DFT results

compound; space group; case; expt.; method; remark; result
Y3Au2In; P4/mmm; +2% biaxial strain in the (100) plane; -; GGA-PBEsol; -; atomic volume 23.9 Å³/atom
NiAg3In2; No. 6; lattice fixed to that of AuAg3In2; -; r²SCAN+rVV10; -; DOS within ~0.2 eV of E_F 0.355 states/eV per atom
PbBr2; Fm-3m; -; -; revPBE0; without LO-TO splitting; top zone-centre optical mode 108 cm^-1
FeMn3PtNi4; No. 44; -; -; GGA-PBEsol; not the ground state; formation energy from the elements 0.00 eV per atom
CrCo2Al; Fm-3m; +2% biaxial strain in the (001) plane, other dimensions held; unstrained CrCo2Al (Fm-3m): saturation moment per atom 0.325 μB (approximate value, sample possibly site-disordered); r2SCAN meta-GGA; -; net spin moment 0.75 Bohr magnetons per atom
Hg3S2Se; No. 5; -; -; rVV10; -; atomic volume 25.9 Å³/atom
BaY2Ag3; No. 123; -; -; DFT-LDA; -; DOS within ~0.2 eV of E_F 0.751 states/eV per atom
GeSi5; No. 44; at 2 GPa; -; GFN1-xTB (tight binding); -; atomic volume 21.9 Å³/atom
FrK2F3; No. 164; -; -; r2SCAN meta-GGA; -; atomic volume 22.1 Å³/atom
In3BSbAs3; No. 160; -; -; PET-OMat-S (machine-learned potential); -; K_0 54 GPa
Ti4In; Immm; -; -; PET-OMAD-S (machine-learned potential); -; atomic volume 17.5 Å³/atom
MgZn3O4; P3m1; +0.75% uniaxial strain along [0001]; MgZn3O4 (alloy, P63mc): band gap 3.83 eV (film, optical absorption); mBJ; -; computed lowest direct bandgap 2.973 eV